Computed values

Q: What does r²SCAN give for gamma-Cu3Sn?
A: The total magnetic moment per atom is 0.00 Bohr magnetons per atom.

Q: What does r²SCAN+rVV10 give for ThGeTe (Imm2)?
A: The total magnetic moment per atom is 0.00 Bohr magnetons per atom.

Task: estimate the r²SCAN result for As2CuMn (P-3m1).
Answer: total magnetic moment per atom 0.00 Bohr magnetons per atom

Task: estimate the r²SCAN+rVV10 result for Ag2CaCl4 (Cmmm).
Answer: total magnetic moment per atom 0.00 Bohr magnetons per atom

Task: estimate the r²SCAN result for PbPtSe (P213).
Answer: total magnetic moment per atom 0.00 Bohr magnetons per atom

Task: estimate the HSE result for AlLiO3Zn (C2/m).
Answer: total magnetic moment per atom 0.00 Bohr magnetons per atom

Q: What does r²SCAN give for H2KRb (R-3m)?
A: The total magnetic moment per atom is 0.00 Bohr magnetons per atom.

Task: estimate the r²SCAN result for C15 HfW2.
Answer: total magnetic moment per atom 0.00 Bohr magnetons per atom

Task: estimate the r²SCAN+rVV10 result for CoKO4Ti (P21/m).
Answer: total magnetic moment per atom 0.00 Bohr magnetons per atom

Q: What does r²SCAN give for Ti5AlSb2 (I4/mcm)?
A: The total magnetic moment per atom is 0.00 Bohr magnetons per atom.

Q: What does r²SCAN+D4 give for BClF4O2 (Cc)?
A: The total magnetic moment per atom is 0.00 Bohr magnetons per atom.

Q: What does r²SCAN give for AlC3Nb4 (P63/mmc)?
A: The total magnetic moment per atom is 0.00 Bohr magnetons per atom.

Q: What does r²SCAN give for AuSiTb (P63mc) (remark: 4f moments left out)?
A: The total magnetic moment per atom is 0.00 Bohr magnetons per atom.

Task: estimate the r²SCAN+rVV10 result for Cs2NaBP2 (C2/m).
Answer: total magnetic moment per atom 0.00 Bohr magnetons per atom

Task: estimate the optB86b-vdW result for aluminum thiophosphate (Cmcm).
Answer: total magnetic moment per atom 0.00 Bohr magnetons per atom

Experiment gives Fe3Sn (P63/mmc) a saturation moment per atom of 1.7 μB (single crystal, 2 K, SQUID magnetometry).
Task: estimate the r²SCAN result for Fe3Sn (Pm-3m).
Answer: total magnetic moment per atom 1.98 Bohr magnetons per atom

Task: estimate the r²SCAN+rVV10 result for SrSnGeSe3S (P21/m).
Answer: total magnetic moment per atom 0.00 Bohr magnetons per atom

Task: estimate the r²SCAN result for InK2Li3O4 (P-1).
Answer: total magnetic moment per atom 0.00 Bohr magnetons per atom

Task: estimate the r²SCAN result for Be2ThSe4 (Cccm).
Answer: total magnetic moment per atom 0.00 Bohr magnetons per atom

Task: estimate the r²SCAN result for C7Y4 (P21/c).
Answer: total magnetic moment per atom 0.00 Bohr magnetons per atom

Q: What does r²SCAN+rVV10 give for IO4PbRe (Pmn21)?
A: The total magnetic moment per atom is 0.00 Bohr magnetons per atom.

Q: What does GGA-PBEsol give for CaHgBi (F-43m)?
A: The total magnetic moment per atom is 0.00 Bohr magnetons per atom.

Task: estimate the r²SCAN result for TaTc (Pm-3m).
Answer: total magnetic moment per atom 0.00 Bohr magnetons per atom

Task: estimate the GGA-PBEsol result for rhodium monohydride (P42/mmc) (remark: the magnetic order is undecided).
Answer: total magnetic moment per atom 0.18 Bohr magnetons per atom